We ran r2SCAN-L on Y₄BSe₃ (Cmmm, #65) and found that its cell volume per atom is 22.9 Å3/atom.
When V4Pd3 (P6/mmm) is calculated with MACE-MPA-0 (machine-learned potential), the cell volume per atom is 14.7 Å3/atom.
We ran r2SCAN on YScAgCu (P4mm) and found that its cell volume per atom is 20.2 Å3/atom.
We ran N12 on Ti2Ru3Al (P4/mmm) and found that its cell volume per atom is 13.8 Å3/atom.
We ran PET-OMat-S (machine-learned potential) on FeTaAs (P6̄2m, #189) and found that its cell volume per atom is 14.1 Å3/atom.
When Hg₂CdSe₃ (Cmc2₁, #36) is calculated with LAK, the cell volume per atom is 31.2 Å3/atom.
We ran PBEsol on LuScS₃ (Pnma, #62) and found that its cell volume per atom is 20.6 Å3/atom.
When FeCN2 (P63/mmc) is calculated with PBEsol (remark: not the ground state), the cell volume per atom is 9.7 Å3/atom. As measured, FeCN2 (P63/mmc) has a volume of 10.87 Å³/atom (293 K, diffraction).
We ran PET-MAD-S 1.6 (machine-learned potential) on MgY2Cd4 (C2/m) and found that its cell volume per atom is 24.0 Å3/atom.
We ran PBEsol on ordered Ba₀.₇₅Ca₀.₂₅Se (Cmmm, #65) and found that its cell volume per atom is 32.7 Å3/atom.
When Ga₂Ni₅Pt₂ (C2/m, #12) is calculated with r2SCAN, the cell volume per atom is 12.2 Å3/atom.
When ZnCd₅Se₆ (P31m, #157) is calculated with PBEsol, the cell volume per atom is 27.2 Å3/atom.
When GaInAsP (P1, #1) is calculated with r2SCAN, the cell volume per atom is 25.4 Å3/atom.
We ran rVV10 on SnNbTe₂SSe (Pm, #6) and found that its cell volume per atom is 28.6 Å3/atom.
When Ni₃Pd₃Co (R3m, #160) is calculated with EAM (force field), the cell volume per atom is 12.9 Å3/atom.
We ran HSE06 on Ca6SeTe5 (C2/m) and found that its cell volume per atom is 31.4 Å3/atom.
We ran PBEsol on NaAsS₂ (C2/c, #15) and found that its cell volume per atom is 21.7 Å3/atom. In experiments on NaAsS2 (P21/c), the volume is 23.00 Å³/atom (diffraction).
We ran r2SCAN on In₂ZnSc (Cmcm, #63) and found that its cell volume per atom is 20.4 Å3/atom.
When Ni₈Te (I4/mmm, #139) is calculated with SevenNet-0 (machine-learned potential), the cell volume per atom is 11.7 Å3/atom.
When CaLaGeSn (C2, #5) is calculated with r2SCAN+D3(BJ), the cell volume per atom is 28.1 Å3/atom.
When InKTe₂ (I4/mcm, #140) is calculated with LDA, the cell volume per atom is 31.2 Å3/atom. In experiments on it, the volume is 33.53 Å³/atom (diffraction).
When AgSc₂ (C2/m, #12) is calculated with r2SCAN, the cell volume per atom is 22.0 Å3/atom.
We ran PET-OMAD-S (machine-learned potential) on SrAs (Immm, #71) and found that its cell volume per atom is 31.8 Å3/atom.
We ran HSE06 on Cu₂MgSiS₂Se₂ (Fmm2, #42) and found that its cell volume per atom is 20.5 Å3/atom.